DFT results

With SevenNet-0+D3(BJ) (machine-learned potential), we obtain for Sc<sub>5</sub>AlN<sub>6</sub> (space group C2/m) an arithmetic mean of the Voigt and Reuss shear moduli of 116.5 GPa and a polycrystalline Young's modulus (Hill) of 297.3 GPa.
With PBEsol, we obtain for Ti2GeO6 (space group C2) an arithmetic mean of the Voigt and Reuss shear moduli of 12.30 GPa, a polycrystalline Young's modulus (Hill) of 25.73 GPa, a Poisson's ratio ν<sub>H</sub> in the Hill approximation of 0.046, a longitudinal wave velocity of the polycrystalline aggregate of 3.010 km s⁻¹, a v<sub>t</sub> (polycrystal) of 2.077 km s⁻¹ and a Debye temperature Θ<sub>D</sub> from the average sound velocity of 261.1 K.
With SevenNet-0 (machine-learned potential), we obtain for K<sub>2</sub>TaBiS<sub>6</sub> (space group P4/mmm) an arithmetic mean of the Voigt and Reuss shear moduli of 18.27 GPa, a polycrystalline Young's modulus (Hill) of 47.54 GPa, an elastic stiffness coefficient c<sub>11</sub> of 90.98 GPa, an elastic stiffness coefficient c<sub>12</sub> of 27.02 GPa, an elastic stiffness coefficient c<sub>13</sub> of 11.23 GPa and an elastic stiffness coefficient c<sub>33</sub> of 79.92 GPa.
Calculations on Mn<sub>2</sub>FeCo (space group Pmmm) with MEAM (force field) (remark: doubtful: it relaxed to a cell whose proportions differ from the given one's by over 8%) yield an arithmetic mean of the Voigt and Reuss shear moduli of 46.07 GPa and a polycrystalline Young's modulus (Hill) of 126.9 GPa.
With PET-OMAD-S (machine-learned potential), we obtain for NaKHgTe2 (space group P-4m2) an arithmetic mean of the Voigt and Reuss shear moduli of 5.82 GPa, a polycrystalline Young's modulus (Hill) of 16.14 GPa, an elastic stiffness coefficient c<sub>11</sub> of 32.41 GPa, an elastic stiffness coefficient c<sub>12</sub> of 19.43 GPa, an elastic stiffness coefficient c<sub>13</sub> of 19.61 GPa and an elastic stiffness coefficient c<sub>33</sub> of 30.40 GPa.
With EAM (force field), we obtain for CoPd2Fe (space group P4/mmm) an arithmetic mean of the Voigt and Reuss shear moduli of 58.91 GPa, a polycrystalline Young's modulus (Hill) of 159.9 GPa, an elastic stiffness coefficient c<sub>11</sub> of 236.4 GPa, an elastic stiffness coefficient c<sub>12</sub> of 159.7 GPa, an elastic stiffness coefficient c<sub>13</sub> of 167.1 GPa and an elastic stiffness coefficient c<sub>33</sub> of 217.0 GPa.
Calculations on Ga<sub>2</sub>PAs (space group P3m1) with GFN1-xTB (tight binding) yield an arithmetic mean of the Voigt and Reuss shear moduli of 34.48 GPa, a polycrystalline Young's modulus (Hill) of 87.51 GPa, an elastic stiffness coefficient c<sub>11</sub> of 113.6 GPa, an elastic stiffness coefficient c<sub>12</sub> of 44.30 GPa, an elastic stiffness coefficient c<sub>13</sub> of 29.78 GPa and an elastic stiffness coefficient c<sub>33</sub> of 132.9 GPa.
With PET-MAD-S 1.6 (machine-learned potential), we obtain for wurtzite AlN (space group P63mc) (on the lattice of GaN) an arithmetic mean of the Voigt and Reuss shear moduli of 120.6 GPa, a polycrystalline Young's modulus (Hill) of 282.8 GPa, an elastic stiffness coefficient c<sub>11</sub> of 324.2 GPa, an elastic stiffness coefficient c<sub>12</sub> of 71.23 GPa, an elastic stiffness coefficient c<sub>13</sub> of 48.57 GPa and an elastic stiffness coefficient c<sub>33</sub> of 310.0 GPa. As measured, unstrained AlN (P63mc) has a shear modulus of 130 GPa (polycrystal, ultrasonic), a Young's modulus of 320 GPa (ceramic, hot isostatically pressed), a C12 of 140 GPa and a C13 of 100 GPa. As measured, unstrained AlN (hexagonal, P63mc) has a C33 of 395 GPa (single crystal, 298 K). As measured, unstrained AlN (wurtzite, P63mc) has a C11 of 411 GPa (single crystal, Brillouin scattering).
Calculations on NaMgAs (space group P4/nmm) with PBEsol yield an arithmetic mean of the Voigt and Reuss shear moduli of 21.20 GPa, a polycrystalline Young's modulus (Hill) of 53.01 GPa, an elastic stiffness coefficient c<sub>11</sub> of 79.15 GPa, an elastic stiffness coefficient c<sub>12</sub> of 6.80 GPa and an elastic stiffness coefficient c<sub>13</sub> of 20.11 GPa.
With PET-OMat-S (machine-learned potential), we obtain for Ga<sub>4</sub>P<sub>2</sub>AsSb (space group R3m) an arithmetic mean of the Voigt and Reuss shear moduli of 36.26 GPa, a polycrystalline Young's modulus (Hill) of 90.19 GPa, an elastic stiffness coefficient c<sub>11</sub> of 110.2 GPa, an elastic stiffness coefficient c<sub>12</sub> of 32.66 GPa, an elastic stiffness coefficient c<sub>13</sub> of 29.29 GPa and an elastic stiffness coefficient c<sub>33</sub> of 125.3 GPa.
Calculations on InTiO<sub>3</sub> (space group Pm-3m) with MACE-MPA-0 (machine-learned potential) yield an arithmetic mean of the Voigt and Reuss shear moduli of 69.70 GPa, a polycrystalline Young's modulus (Hill) of 188.7 GPa, an elastic stiffness coefficient c<sub>11</sub> of 304.6 GPa, an elastic stiffness coefficient c<sub>12</sub> of 170.2 GPa, an elastic stiffness coefficient c<sub>44</sub> of 71.45 GPa and a Poisson's ratio ν<sub>H</sub> in the Hill approximation of 0.354.
Calculations on aluminium fluoride (space group Pm-3m) with PBE yield an arithmetic mean of the Voigt and Reuss shear moduli of 75.28 GPa, a polycrystalline Young's modulus (Hill) of 187.3 GPa, an elastic stiffness coefficient c<sub>11</sub> of 289.3 GPa, an elastic stiffness coefficient c<sub>12</sub> of 38.38 GPa and an elastic stiffness coefficient c<sub>44</sub> of 52.79 GPa.
With SevenNet-0 (machine-learned potential), we obtain for PbSrTi<sub>2</sub>O<sub>6</sub> (space group Fm-3m) an arithmetic mean of the Voigt and Reuss shear moduli of 91.59 GPa, a polycrystalline Young's modulus (Hill) of 232.1 GPa, an elastic stiffness coefficient c<sub>11</sub> of 286.1 GPa, an elastic stiffness coefficient c<sub>12</sub> of 106.0 GPa, an elastic stiffness coefficient c<sub>44</sub> of 92.65 GPa and a Poisson's ratio ν<sub>H</sub> in the Hill approximation of 0.267.
With PBEsol, we obtain for Hg<sub>2</sub>STe (space group P-4m2) (lattice fixed to that of Cd<sub>2</sub>STe) (remark: doubtful) an arithmetic mean of the Voigt and Reuss shear moduli of 6.50 GPa, a polycrystalline Young's modulus (Hill) of 18.78 GPa, an elastic stiffness coefficient c<sub>11</sub> of 80.66 GPa, an elastic stiffness coefficient c<sub>12</sub> of 40.95 GPa, an elastic stiffness coefficient c<sub>13</sub> of 52.34 GPa and an elastic stiffness coefficient c<sub>33</sub> of 66.47 GPa.
With MACE-MPA-0 (machine-learned potential), we obtain for SnGe<sub>2</sub>SiO<sub>8</sub> (space group C2/m) an arithmetic mean of the Voigt and Reuss shear moduli of 129.8 GPa, a polycrystalline Young's modulus (Hill) of 323.4 GPa, a Poisson's ratio ν<sub>H</sub> in the Hill approximation of 0.246, a longitudinal wave velocity of the polycrystalline aggregate of 8.107 km s⁻¹, a v<sub>t</sub> (polycrystal) of 4.706 km s⁻¹ and a Debye temperature Θ<sub>D</sub> from the average sound velocity of 723.6 K.
Calculations on InGaAlN<sub>3</sub> (space group P6<sub>3</sub>mc) with PET-OMat-S (machine-learned potential) yield an arithmetic mean of the Voigt and Reuss shear moduli of 86.21 GPa, a polycrystalline Young's modulus (Hill) of 217.7 GPa, an elastic stiffness coefficient c<sub>11</sub> of 270.0 GPa, an elastic stiffness coefficient c<sub>12</sub> of 95.30 GPa, an elastic stiffness coefficient c<sub>13</sub> of 81.11 GPa and an elastic stiffness coefficient c<sub>33</sub> of 323.0 GPa.
Calculations on NbTi5C2N2 (space group C2) with GFN1-xTB (tight binding) yield an arithmetic mean of the Voigt and Reuss shear moduli of 97.98 GPa, a polycrystalline Young's modulus (Hill) of 254.9 GPa, a Poisson's ratio ν<sub>H</sub> in the Hill approximation of 0.301, a longitudinal wave velocity of the polycrystalline aggregate of 7.565 km s⁻¹, a v<sub>t</sub> (polycrystal) of 4.038 km s⁻¹ and a Debye temperature Θ<sub>D</sub> from the average sound velocity of 611.0 K.
With PET-OMat-S (machine-learned potential), we obtain for Ag<sub>2</sub>ZnHgAs<sub>2</sub>S<sub>6</sub> (space group P1) an arithmetic mean of the Voigt and Reuss shear moduli of 15.53 GPa, a polycrystalline Young's modulus (Hill) of 40.02 GPa, a Poisson's ratio ν<sub>H</sub> in the Hill approximation of 0.289, a longitudinal wave velocity of the polycrystalline aggregate of 3.231 km s⁻¹, a v<sub>t</sub> (polycrystal) of 1.761 km s⁻¹ and a Debye temperature Θ<sub>D</sub> from the average sound velocity of 206.3 K.
With Tersoff (force field), we obtain for wurtzite SiGe (space group P63mc) an arithmetic mean of the Voigt and Reuss shear moduli of 56.95 GPa, a polycrystalline Young's modulus (Hill) of 140.1 GPa and a total-energy difference E − E_P-3m1 of -0.76 meV per atom.
Calculations on Hg<sub>6</sub>SSe<sub>4</sub>Te (space group P3m1) with PET-OMat-S (machine-learned potential) yield an arithmetic mean of the Voigt and Reuss shear moduli of 14.03 GPa, a polycrystalline Young's modulus (Hill) of 37.61 GPa, an elastic stiffness coefficient c<sub>11</sub> of 61.86 GPa, an elastic stiffness coefficient c<sub>12</sub> of 28.06 GPa, an elastic stiffness coefficient c<sub>13</sub> of 26.13 GPa and an elastic stiffness coefficient c<sub>33</sub> of 68.84 GPa.
With MACE-MPA-0+D3(BJ) (machine-learned potential), we obtain for In2PSb (space group P-4m2) an arithmetic mean of the Voigt and Reuss shear moduli of 18.46 GPa, a polycrystalline Young's modulus (Hill) of 49.67 GPa, an elastic stiffness coefficient c<sub>11</sub> of 84.09 GPa, an elastic stiffness coefficient c<sub>12</sub> of 33.84 GPa, an elastic stiffness coefficient c<sub>13</sub> of 45.80 GPa and an elastic stiffness coefficient c<sub>33</sub> of 64.51 GPa.
Calculations on cobalt monosilicide (space group P2<sub>1</sub>3) (lattice fixed to that of RhSi) with r2SCAN yield an arithmetic mean of the Voigt and Reuss shear moduli of 55.49 GPa, a polycrystalline Young's modulus (Hill) of 63.25 GPa, an elastic stiffness coefficient c<sub>11</sub> of 58.95 GPa, an elastic stiffness coefficient c<sub>12</sub> of -12.47 GPa, an elastic stiffness coefficient c<sub>44</sub> of 74.56 GPa and a Poisson's ratio ν<sub>H</sub> in the Hill approximation of -0.430. In experiments on unstrained CoSi (P213), the C11 is 354.3 GPa (single crystal, 6.5 K, sound velocities), the C12 is 133.2 GPa (single crystal, 6.5 K, sound velocities) and the C44 is 118.5 GPa (single crystal, 6.5 K, sound velocities).
Calculations on Zr<sub>2</sub>VN<sub>3</sub> (space group C2/m) with MACE-MPA-0 (machine-learned potential) yield an arithmetic mean of the Voigt and Reuss shear moduli of 110.2 GPa, a polycrystalline Young's modulus (Hill) of 286.4 GPa, a Poisson's ratio ν<sub>H</sub> in the Hill approximation of 0.299, a longitudinal wave velocity of the polycrystalline aggregate of 7.575 km s⁻¹, a v<sub>t</sub> (polycrystal) of 4.056 km s⁻¹ and a Debye temperature Θ<sub>D</sub> from the average sound velocity of 599.6 K.
With PET-MAD-S 1.6 (machine-learned potential), we obtain for ZnTi (space group Pm-3m) (lattice fixed to that of ZnLi) an arithmetic mean of the Voigt and Reuss shear moduli of 35.47 GPa, a polycrystalline Young's modulus (Hill) of 98.04 GPa, an elastic stiffness coefficient c<sub>11</sub> of 150.0 GPa, an elastic stiffness coefficient c<sub>12</sub> of 132.9 GPa, an elastic stiffness coefficient c<sub>44</sub> of 81.72 GPa and a Poisson's ratio ν<sub>H</sub> in the Hill approximation of 0.382.